Calculated properties

formula, space group, theory, volume [Å³ per atom], experiment
Nb4Co6SiGe, "P-6m2, #187", PET-OMat-S (machine-learned potential), 13.1, -
La5InSe4, "I4/m, #87", r2SCAN, 30.0, -
Hf4MnRh3, "P4/mmm, #123", r2SCAN, 16.8, -
LiNb3O8, "P21/c, #14", PBEsol, 11.4, volume = 11.39 Å³/atom (diffraction)
Ti5Nb4, "Fmmm, #69", PBEsol, 16.9, -
Y4BSe2S, "Cmmm, #65", PBEsol, 21.6, -
SrRu2SiP, "I4mm, #107", PBEsol, 17.3, -
TiTaMn, "I4mm, #107", PET-OMat-S (machine-learned potential), 15.0, -
NbO, "Pm-3m, #221", SOGGA, 12.2, volume = 12.44 Å³/atom (diffraction)
Pd3TeS2, R32, HSE06, 17.9, -
Cd2Nb2O7, C2/m, SevenNet-0 (machine-learned potential), 16.3, Cd2Nb2O7 (Fd-3m): volume = 12.67 Å³/atom (diffraction)
PdZn5, "P-62m, #189", r2SCAN, 13.9, -